TiCo₃Ni₂ (Amm2, orthorhombic), lattice fixed to that of FeCo₃Ni₂ | DFT-PBEsol | magnetic moment per atom 0.51 μB per atom
Ba₂RuCdO₆ (Fm3̄m, cubic) | DFT-HSE06 | magnetic moment per atom 0.20 μB per atom
Cs₂MoCl₄IBr (I4mm, tetragonal) | DFT-PBEsol | magnetic moment per atom 0.22 μB per atom
VPd₄Au₃ (Fmmm, orthorhombic), under biaxial strain of -3% in the (001) plane | vdW-DF2 | magnetic moment per atom 0.00 μB per atom
Co₃Ni (P6₃/mmc, hexagonal) | PBEsol+SOC | magnetic moment per atom 1.36 μB per atom
Mn₂NiAl₃ (P4/mmm, tetragonal) | DFT-PBEsol | magnetic moment per atom 0.70 μB per atom
Hf2ZrCrN4 (Pmmm) | LDA (VWN) | magnetic moment per atom 0.30 μB per atom
PtNO₂F₆ (Cmmm, orthorhombic), at a pressure of 6 GPa | rev-vdW-DF2 | magnetic moment per atom 0.10 μB per atom
Cs₂KTiF₆ (Fm3̄m, cubic), under biaxial strain of -2.25% in the (111) plane | MS-PBEl | magnetic moment per atom 0.10 μB per atom
Sr2VGeO6 (Fm-3m), +0.75% shear strain between [001] and [110] | DFT-r2SCAN | magnetic moment per atom 0.10 μB per atom
Hf₃VN (Pm3̄m, cubic), lattice fixed to that of Hf₃TaN | DFT-r2SCAN (remark: doubtful) | magnetic moment per atom 0.00 μB per atom
MnCu₄Hg₅ (P4/mmm, tetragonal), under biaxial strain of +2.4% in the (001) plane | DFT-r2SCAN | magnetic moment per atom 0.42 μB per atom
ordered MnSe₀.₅Te₀.₅ (P3m1, trigonal) | DFT (LDA) (remark: not the ground state) | magnetic moment per atom 2.45 μB per atom
MnCo2Pb (Fm-3m), on the lattice of MnCo2Sn | OFR2 | magnetic moment per atom 1.27 μB per atom
PbCuPt₂O₆ (Cmmm, orthorhombic) | HSE03 | magnetic moment per atom 0.10 μB per atom
Pb₄MnSe₂Te₃ (I4mm, tetragonal), under biaxial strain of +2.4% in the (001) plane | WC (remark: not the ground state) | magnetic moment per atom 0.50 μB per atom
Mn4Co8Sn3Si (R-3m) | DFT-r2SCAN | magnetic moment per atom 1.27 μB per atom
YFe₂Sn₂ (I4/mmm, tetragonal) | WC | magnetic moment per atom 1.06 μB per atom
L12-ordered CoPt₃, under uniaxial strain of -1.5% in the [110] direction | DFT-PBEsol (remark: doubtful) | magnetic moment per atom 0.70 μB per atom; vs experimental value: unstrained Co0.25Pt0.75 (Pm-3m): saturation moment per atom 0.61 μB
V₂Pt₃S₅Se₅ (P3m1, trigonal) | rev-vdW-DF2 | magnetic moment per atom 0.15 μB per atom
Cd₃MnS₃Se (Amm2, orthorhombic) | DFT-HSE06 | magnetic moment per atom 0.62 μB per atom
Fe2Au6Ag (C2/m) | DFT-r2SCAN | magnetic moment per atom 0.79 μB per atom
rutile vanadium dioxide, under uniaxial strain of -2.4% in the [110] direction | DFT-PBEsol | magnetic moment per atom 0.33 μB per atom
Fe₄IrNiGe₂ (P4̄m2, tetragonal) | DFT-r2SCAN (remark: doubtful: it relaxed to a cell whose proportions differ from the given one's by over 8%) | magnetic moment per atom 1.38 μB per atom